- γ-copper(I) bromide (space group F4̄3m): PET-MAD-S 1.6 (machine-learned potential) v_L (polycrystal) 3.567 km/s, transverse acoustic velocity v_T in polycrystalline form 1.441 km/s, Debye temperature (elastic) 172.1 K [observed: longitudinal speed of sound 3.33 km/s (single crystal, low temperature, resonant Brillouin scattering), Debye temperature 163 K (from elastic constants, from the elastic constants measured by Hanson et al.)]
- KVN₂ (space group Fd3̄m): PET-OMat-S+D3(BJ) (machine-learned potential) v_L (polycrystal) 7.277 km/s, transverse acoustic velocity v_T in polycrystalline form 3.263 km/s, Debye temperature (elastic) 421.9 K
- epsilon-FeSi (space group P213): DFT (PBEsol) v_L (polycrystal) 8.205 km/s, transverse acoustic velocity v_T in polycrystalline form 4.798 km/s, Debye temperature (elastic) 719.4 K [observed: Debye temperature 520 K]
- Ta3Ni (space group Pm-3n), on the lattice of Ta3Pd: EAM (force field) v_L (polycrystal) 3.514 km/s, transverse acoustic velocity v_T in polycrystalline form 1.702 km/s, Debye temperature (elastic) 215.9 K
- MnSn (space group C2/m): DFT (r2SCAN) v_L (polycrystal) 3.767 km/s, transverse acoustic velocity v_T in polycrystalline form 2.335 km/s, Debye temperature (elastic) 282.8 K
- MoIr2Co (space group Amm2): DFT (r2SCAN) v_L (polycrystal) 5.677 km/s, transverse acoustic velocity v_T in polycrystalline form 3.170 km/s, Debye temperature (elastic) 439.4 K
- MnFe2Ge3 (space group Cmmm): DFT (PBEsol) v_L (polycrystal) 6.107 km/s, transverse acoustic velocity v_T in polycrystalline form 3.424 km/s, Debye temperature (elastic) 470.4 K
- TaVCo₆ (space group Pmm2): DFT (r2SCAN) (remark: doubtful) v_L (polycrystal) 5.463 km/s, transverse acoustic velocity v_T in polycrystalline form 2.801 km/s, Debye temperature (elastic) 411.9 K
- Mn₂₃B₆ (space group Fm3̄m), external pressure of 1.5 GPa: SevenNet-l3i5 (machine-learned potential) v_L (polycrystal) 7.356 km/s, transverse acoustic velocity v_T in polycrystalline form 3.825 km/s, Debye temperature (elastic) 593.6 K
- MnFe₃Pt₁₂ (space group Im3̄m): MACE-MPA-0 (machine-learned potential) (remark: not the ground state) v_L (polycrystal) 4.578 km/s, transverse acoustic velocity v_T in polycrystalline form 2.320 km/s, Debye temperature (elastic) 313.7 K
- MoCo₄Pt (space group F4̄3m): DFT (LDA) v_L (polycrystal) 6.191 km/s, transverse acoustic velocity v_T in polycrystalline form 3.327 km/s, Debye temperature (elastic) 493.2 K
- Cr6WSi (space group Pm-3): SevenNet-0 (machine-learned potential) v_L (polycrystal) 5.880 km/s, transverse acoustic velocity v_T in polycrystalline form 2.493 km/s, Debye temperature (elastic) 361.8 K
- Ca₂ZnWO₆ (space group Fm3̄m): PET-OMAD-S (machine-learned potential) v_L (polycrystal) 6.106 km/s, transverse acoustic velocity v_T in polycrystalline form 2.927 km/s, Debye temperature (elastic) 428.2 K
- Ti3NbN (space group Pm-3m): PET-OMat-S (machine-learned potential) v_L (polycrystal) 6.704 km/s, transverse acoustic velocity v_T in polycrystalline form 3.428 km/s, Debye temperature (elastic) 467.1 K
- TaSTe (space group F-43m): PET-OMat-S (machine-learned potential) (remark: doubtful: the cell is unstable against strain in DFT) v_L (polycrystal) 3.159 km/s, transverse acoustic velocity v_T in polycrystalline form 1.367 km/s, Debye temperature (elastic) 157.6 K
- MgLuCu₂ (space group P4/mmm): DFT (PBEsol) v_L (polycrystal) 4.013 km/s, transverse acoustic velocity v_T in polycrystalline form 2.215 km/s, Debye temperature (elastic) 285.8 K
- Y₃InN (space group Pm3̄m): SevenNet-l3i5 (machine-learned potential) v_L (polycrystal) 4.824 km/s, transverse acoustic velocity v_T in polycrystalline form 2.669 km/s, Debye temperature (elastic) 313.5 K
- Ti₃Si (space group Fm3̄m): MACE-MPA-0 (machine-learned potential) v_L (polycrystal) 7.098 km/s, transverse acoustic velocity v_T in polycrystalline form 3.247 km/s, Debye temperature (elastic) 440.8 K
- Pd₃Si (space group Pm3̄m): MACE-MPA-0 (machine-learned potential) v_L (polycrystal) 5.338 km/s, transverse acoustic velocity v_T in polycrystalline form 2.708 km/s, Debye temperature (elastic) 370.1 K
- LaYMn2Al6 (space group Fm-3m): MACE-MPA-0 (machine-learned potential) v_L (polycrystal) 6.137 km/s, transverse acoustic velocity v_T in polycrystalline form 3.546 km/s, Debye temperature (elastic) 438.2 K
- CsK₂TlCl₄ (space group P2/m): DFT (PBEsol) v_L (polycrystal) 2.920 km/s, transverse acoustic velocity v_T in polycrystalline form 1.558 km/s, Debye temperature (elastic) 161.1 K
- V₆PdPt (space group Pm3̄): SevenNet-l3i5 (machine-learned potential) v_L (polycrystal) 5.318 km/s, transverse acoustic velocity v_T in polycrystalline form 2.240 km/s, Debye temperature (elastic) 313.6 K
- Y₄P₃Bi (space group Pm3̄m): SOGGA11 v_L (polycrystal) 5.043 km/s, transverse acoustic velocity v_T in polycrystalline form 3.002 km/s, Debye temperature (elastic) 335.9 K
- MgRuCo₂C (space group P4/mmm): DFT (r2SCAN) v_L (polycrystal) 5.541 km/s, transverse acoustic velocity v_T in polycrystalline form 2.938 km/s, Debye temperature (elastic) 432.0 K
- Cr₃Co (space group Pm3̄n): PET-OMat-S (machine-learned potential) v_L (polycrystal) 6.759 km/s, transverse acoustic velocity v_T in polycrystalline form 3.634 km/s, Debye temperature (elastic) 539.2 K
- LiNbFeSn (space group F4̄3m): PET-OMat-S (machine-learned potential) v_L (polycrystal) 5.473 km/s, transverse acoustic velocity v_T in polycrystalline form 3.019 km/s, Debye temperature (elastic) 409.6 K
- Cu3N (space group Pm-3m): DFT (LDA) v_L (polycrystal) 5.588 km/s, transverse acoustic velocity v_T in polycrystalline form 2.596 km/s, Debye temperature (elastic) 368.6 K
- FeIr₃Ni₂ (space group Cmmm), at the lattice parameters of FeCo₃Ni₂: DFT (r2SCAN) v_L (polycrystal) 6.532 km/s, transverse acoustic velocity v_T in polycrystalline form 3.352 km/s, Debye temperature (elastic) 504.5 K
- LaHg₂Al (space group Fm3̄m): DFT (PBEsol) v_L (polycrystal) 2.820 km/s, transverse acoustic velocity v_T in polycrystalline form 0.846 km/s, Debye temperature (elastic) 100.1 K
- Ti₃Ir (space group Immm): hybrid DFT (HSE06) v_L (polycrystal) 5.791 km/s, transverse acoustic velocity v_T in polycrystalline form 3.211 km/s, Debye temperature (elastic) 427.3 K [observed: Ti3Ir (Pm-3n): Debye temperature 238 K (calorimetric, specific heat)]
- Cu3Au-type ZrIr₃, external pressure of 2 GPa: PET-OMAD-S (machine-learned potential) v_L (polycrystal) 5.102 km/s, transverse acoustic velocity v_T in polycrystalline form 2.895 km/s, Debye temperature (elastic) 387.9 K
- Co₇Cu (space group Fm3̄m), at the lattice parameters of Pd₇Cu: SevenNet-0 (machine-learned potential) v_L (polycrystal) 3.247 km/s, transverse acoustic velocity v_T in polycrystalline form 2.027 km/s, Debye temperature (elastic) 269.1 K